Simulation summary

| compound | symmetry | system | theory | remark | result | experiment |
|---|---|---|---|---|---|---|
| Si2GeC | #115 | - | r2SCAN | - | DOS near E_F (about ±0.4 eV) 0.141 states/eV per atom | - |
| MoHfN2 | #187 | (11-20)-oriented surface, 4.4 Å thin film | PET-MAD-S 1.6 (machine-learned potential) | - | γ_surf 2.54 J m⁻² | - |
| NiIrGe2 | #31 | (100)-oriented surface, 5.4 Å thin film | PBEsol | - | γ_surf 1.82 J m⁻² | - |
| BaSrHfZrO6 | I-4 | - | PBEsol | - | theoretical largest E_g near the Fermi energy 3.553 eV; theoretical E_gap (HOMO-LUMO) 3.553 eV | - |
| 2H-WTe2 | - | two-dimensional structure, 3-layer stack | GLLB-SC | - | electron effective mass m* 0.29 m0 | - |
| AlSe | #12 | - | rev-vdW-DF2 | - | theoretical VBM–CBM gap 1.26 eV | - |
| NiCoSi4 | #166 | - | PBEsol | - | cell volume per atom 12.6 A^3/atom | - |
| Na3LiF4 | Pm-3m | - | HSE06+D3(BJ) | - | theoretical VBM–CBM gap 8.87 eV | - |
| MoSSe | #187 | neutral missing sulfur atom, cell size N_atoms = 24 | r2SCAN+rVV10 | - | mean outward relaxation of the nearest neighbours around the defect -0.018 Å; largest displacement of a host atom 0.060 Å | - |
| Ga2TeSe | #160 | two-dimensional structure, 1L | PBE+D3(BJ) | - | mean NN distance 2.518 Å; vertical distance between the top and bottom atoms 4.920 Å; lattice parameter a 3.931 Å | - |
| chalcopyrite InLiTe2 | - | (110)-oriented surface, 9.2 Å thin film | r2SCAN | - | conduction band minimum below the vacuum level 3.83 eV | - |
| Al5Ni3 | #123 | gold-for-nickel substitution (site 2 of 3), 16.7% Au-doped | PBEsol | - | lattice parameter a 3.895 Å; lattice parameter c 7.018 Å; mean distance between the dopant and its 12 nearest neighbours 2.792 Å; relative change in volume per atom 4.600 % | - |
| NbVN2 | #36 | (110)-oriented surface, 7.9 Å thin film | LDA | - | DOS near E_F (about ±0.2 eV) 0.672 states/eV per atom | - |
| GaInNAs | #156 | (11-20)-oriented surface, 7.6 Å thin film | PET-MAD-S 1.6 (machine-learned potential) | - | γ_surf 0.56 J m⁻² | - |
| ZnMg3S4 | #221 | - | SevenNet-l3i5 (machine-learned potential) | - | Hill-averaged shear modulus G_H 40.10 GPa; VRH Young's modulus 102.2 GPa; elastic stiffness constant C11 119.6 GPa; elastic stiffness constant C12 53.26 GPa; elastic stiffness constant C44 45.50 GPa | - |
| GaCl2 | #52 | (001)-oriented surface, 9.5 Å thin film | PBE | - | E_vac − E_VBM 6.92 eV | - |
| zinc-blende AlN | - | (110)-oriented surface, 9.3 Å thin film | r2SCAN+rVV10 | - | conduction band minimum below the vacuum level 2.76 eV | AlN (P63mc): electron affinity 1.9 eV |
| In4AuPdSb4 | #21 | (010)-oriented surface, 11.8 Å thin film | PBEsol | - | work function 4.23 eV | - |
| rhombohedral SbI3 | #148 | two-dimensional structure, 3-layer stack | r2SCAN+rVV10 | - | E_vac − E_VBM 6.17 eV | - |
| chalcopyrite InCuSe2 | #122 | (110)-oriented surface, 6.1 Å thin film | LDA | doubtful: it includes the strain energy of another functional's geometry | γ_surf 0.49 J m⁻² | - |
| Sn2GeZnO4 | #6 | two-dimensional structure, 2-layer stack | rVV10 | - | directional harmonic mean hole mass ⟨1/m_h*⟩⁻¹ 1.103 m0 | - |
| polar orthorhombic ZrO2 | - | - | PET-OMat-S (machine-learned potential) | - | cell volume per atom 11.6 A^3/atom | volume 11.28 Å³/atom (diffraction) |
| orthorhombic PtGe | - | (100)-oriented surface, 5.8 Å thin film | PBE | - | γ_surf 1.22 J m⁻² | - |
| 2H-GeC | - | neutral germanium self-interstitial, cell size N_atoms = 48 | PBE | - | largest displacement of a host atom 0.246 Å | - |